First-principles data

1. Nd1 Sb1 Sc1 in I4/mmm, no. 139: r2SCAN equilibrium crystal shape (ECS) elongation 1, equilibrium crystal shape (ECS) flatness 1.215, average surface energy γ<sub>avg</sub> of the Wulff particle 0.92 J/m^2, formation energy at a particle size of 5 nm -0.816 eV atom⁻¹, sphericity of the Wulff shape 0.92
2. Sc4SeS4 in C2/m: r2SCAN equilibrium crystal shape (ECS) elongation 1.03, equilibrium crystal shape (ECS) flatness 1.071, surface area fraction of the dominant form on the equilibrium crystal shape 63 %, average surface energy γ<sub>avg</sub> of the Wulff particle 0.55 J/m^2, formation energy at a particle size of 5 nm -2.024 eV atom⁻¹, sphericity of the Wulff shape 0.83
3. scheelite-type BaMoO4 in I41/a: r2SCAN B<sub>0</sub> 63 GPa; vs measured: bulk modulus = 56 GPa (scheelite, high-pressure synchrotron powder X-ray diffraction)
4. rock-salt SnAs in Fm-3m, interstitial He: r2SCAN total magnetic moment of the cell with one extra He atom relative to the pristine cell 0.00 μB
5. TaNb4C4 in I4/m, interstitial N: r2SCAN binding energy of a single interstitial N atom 1.91 eV, effective volume of one added nitrogen atom 3.2 Å³, total magnetic moment of the cell with one extra N atom relative to the pristine cell 0.00 μB
6. Ga1 Na3 Se3 in P2<sub>1</sub>/c, no. 14: r2SCAN+rVV10 cell volume per atom 25 Å³ per atom
7. I3Br in P-1: r2SCAN+rVV10 E<sub>form</sub> 0.0 eV atom⁻¹
8. In2 Se4 Te1 (110) in I4/m, no. 87: r2SCAN+rVV10 (remark: about 0.6 eV more on a face of like energy) E<sub>vac</sub> − E<sub>CBM</sub> (semilocal DFT) 4.06 eV, depth of the valence band maximum below the vacuum level in semilocal DFT 5.68 eV
9. Co3 O8 V2 in Cmce, no. 64: r2SCAN net magnetic moment μ 0.0 μ_B/atom
10. epsilon-FeSi in P2<sub>1</sub>3, no. 198, nonmagnetic calculation: r2SCAN E<sub>form</sub> -0.3 eV atom⁻¹; vs measured: FeSi (P213): formation enthalpy = -78.659 kJ/mol (298 K)
11. HfZrN2 in R-3m: r2SCAN+rVV10 E<sub>form</sub> -2.0 eV atom⁻¹
12. wurtzite ZnO in P6<sub>3</sub>mc, no. 186: r2SCAN+U B<sub>0</sub> 150 GPa; vs measured: bulk modulus = 144.7 GPa (optical interferometry)
13. C40 NbSi2 in P6422, (10-12) surface: r2SCAN γ<sub>surf</sub> 2.2 J/m^2
14. Cd1 Ni2 O6 Te1 in R3, no. 146: r2SCAN G-modulus 63 GPa, modulus of elasticity in tension 168 GPa
15. C1 Tl1 Zr3 in Cmcm, no. 63: r2SCAN D<sub>calc</sub> 8.45 g/cc, decomposition energy ΔE<sub>d</sub> (compound minus competing phases) -2 meV atom⁻¹, energy of cohesion 5.96 eV atom⁻¹, density of states at the Fermi level 0.60 per eV per atom
16. Ba1 Ge2 O5 in Cmce, no. 64: HSE06 with spin-orbit coupling where it matters, over all directions conduction-band effective mass 0.33 m_e
17. Cd2 Mg3 Se5 in I-4m2, no. 119: r2SCAN+rVV10 net magnetic moment μ 0.0 μ_B/atom
18. La2MgSnO6 in R-3: r2SCAN+U ΔSCF, scaled to measurement estimated position of the lowest-energy 4f–5d absorption of trivalent cerium 4.23 eV
19. AlB2-type NbB<sub>2</sub>, isolated Yb solute atom: r2SCAN Nb-site substitutional solution enthalpy of Yb -2.06 eV, heat of solution of ytterbium on the niobium sublattice at the solubility limit -0.37 eV, misfit volume of substitutional ytterbium on the niobium sublattice 3.5 Å³
20. RhCu2Zn5 in I4/mmm: r2SCAN+rVV10 B<sub>0</sub> 149 GPa
21. Ca1 P1 Sb1 Si1 in I2<sub>1</sub>2<sub>1</sub>2<sub>1</sub>, no. 24: r2SCAN electronic part of the relative permittivity at the r²SCAN level 10.03
22. Pt2Se3 in C2/m: HSE06 computed VBM–CBM gap 0.0 eV
23. Ge1 In2 N4 Zn1 in I-42m, no. 121: derived from HSE06, and from the study of doping limits (r2SCAN+rVV10, against HSE06's band edges) width of the Fermi-level window between the doping limits 1.49 eV
24. NiRh3Cd2 in R-3m, (11-23) surface, no spin: r2SCAN work function 4.6 eV
25. LiCdVO4 in Cmcm: r2SCAN cell volume per atom 12 Å³ per atom
26. Li1 Mo1 O6 V1 (001) in P2<sub>1</sub>/m, no. 11, slab: large: the study of adsorption in HSE06+D4 (starting from r2SCAN's structures) HSE06-D4 adsorption energy of OH 2.72 eV
27. Ir1 S1 Sb1 in Pca2<sub>1</sub>, no. 29: a calculation of effective masses (r2SCAN on HSE06's structure, without spin-orbit coupling) splitting between the spin-up and spin-down valence band maxima 0.00 eV
28. C2 Si1 V5 (001) in Immm, no. 71: r2SCAN work function 4.6 eV
29. Th2 Y1 (0001) in P-3m1, no. 164: RPA, on RPBE's structures adsorption energy of OH in the random phase approximation -2.93 eV
30. Cr7 Mg16 N24 S1 in Pm, no. 6: HSE06 computed VBM–CBM gap 0.7 eV
31. Ca4MgN in Cmcm: r2SCAN+rVV10 D<sub>calc</sub> 1.96 g/cc, decomposition energy ΔE<sub>d</sub> (compound minus competing phases) 37 meV atom⁻¹, energy of cohesion 3.05 eV atom⁻¹, density of states at the Fermi level 0.43 per eV per atom
32. Cu2HgSnTe2S2 in C2: HSE06+D3 computed VBM–CBM gap 0.7 eV